Calculated properties

isotropic Eliashberg theory in r²SCAN gives YMgIn (space group P63/mmc) a superconducting transition temperature from isotropic Eliashberg theory of 0.0 K.
isotropic Eliashberg theory in PBEsol predicts that Zr3Co3Tl (space group Cmcm) has a superconducting transition temperature from isotropic Eliashberg theory of 1.8 K.
Eliashberg theory (on r²SCAN's linear response, with PBEsol's spin-orbit correction) gives Sc2NiPt (space group Fm-3m) (spin-orbit: if heavy) a superconducting transition temperature from isotropic Eliashberg theory of 0.2 K, a Tc (anisotropic Eliashberg, r2SCAN, any SOC correction included) of 0.2 K, an electron-phonon coupling constant λ of 0.40, a logarithmic average phonon frequency ω_log in r2SCAN, including any spin-orbit correction of 9.5 meV, a Sommerfeld constant from r2SCAN with any spin-orbit coupling correction included of 7.24 mJ/(mol K²) and a clean-limit λL (r2SCAN, SOC-corrected where applicable) of 42 nm.
isotropic Eliashberg theory in PBEsol predicts that MnP-type palladium monogermanide (space group Pnma) has a superconducting transition temperature from isotropic Eliashberg theory of 0.0 K.
isotropic Eliashberg theory in r²SCAN gives Nb3Al2 (space group P4/mbm) a superconducting transition temperature from isotropic Eliashberg theory of 0.0 K.
isotropic Eliashberg theory in r²SCAN gives Sr4GaSi3 (space group Amm2) (spin-orbit: if heavy) a superconducting transition temperature from isotropic Eliashberg theory of 0.0 K.
isotropic Eliashberg theory in r²SCAN gives B1 scandium monosulphide a superconducting transition temperature from isotropic Eliashberg theory of 8.2 K. In the lab, it shows a superconducting temperature of 4.8 K (by specific heat, on a polycrystal).
isotropic Eliashberg theory in r²SCAN gives TiMoB (space group Cmcm) a superconducting transition temperature from isotropic Eliashberg theory of 0.0 K.
isotropic Eliashberg theory in r²SCAN gives Y6Ag2In (space group Immm) a superconducting transition temperature from isotropic Eliashberg theory of 0.7 K.
isotropic Eliashberg theory in r²SCAN gives DyPdZn (space group P-62m) a superconducting transition temperature from isotropic Eliashberg theory of 2.4 K.
Eliashberg theory (on r²SCAN's linear response, with PBEsol's spin-orbit correction) predicts that Y2Ir9B6 (space group R-3m) (spin-orbit: if heavy) has a superconducting transition temperature from isotropic Eliashberg theory of 0.0 K, a Tc (anisotropic Eliashberg, r2SCAN, any SOC correction included) of 0.0 K, an electron-phonon coupling constant λ of 0.24, a logarithmic average phonon frequency ω_log in r2SCAN, including any spin-orbit correction of 18.7 meV, a Sommerfeld constant from r2SCAN with any spin-orbit coupling correction included of 8.58 mJ/(mol K²) and a λ⟨ω²⟩ (r2SCAN, with any SOC correction) of 290 meV².
isotropic Eliashberg theory in PBEsol predicts that La7Rh5 (space group C2/m) has a superconducting transition temperature from isotropic Eliashberg theory of 0.5 K.
isotropic Eliashberg theory in PBEsol predicts that B20 TcSi has a superconducting transition temperature from isotropic Eliashberg theory of 1.4 K.
isotropic Eliashberg theory in r²SCAN predicts that rocksalt scandium monophosphide (space group Fm-3m) has a superconducting transition temperature from isotropic Eliashberg theory of 0.0 K.
isotropic Eliashberg theory in PBEsol gives Zr3Co3Ga (space group Cmcm) a superconducting transition temperature from isotropic Eliashberg theory of 1.0 K.
Eliashberg theory (on r²SCAN's linear response, with PBEsol's spin-orbit correction) gives Y2Ir2Si (space group C2/m) (spin-orbit: if heavy) a superconducting transition temperature from isotropic Eliashberg theory of 0.5 K, a Tc (anisotropic Eliashberg, r2SCAN, any SOC correction included) of 0.5 K, an electron-phonon coupling constant λ of 0.44, a logarithmic average phonon frequency ω_log in r2SCAN, including any spin-orbit correction of 13.0 meV, a Sommerfeld constant from r2SCAN with any spin-orbit coupling correction included of 8.88 mJ/(mol K²) and a clean-limit λL (r2SCAN, SOC-corrected where applicable) of 93 nm.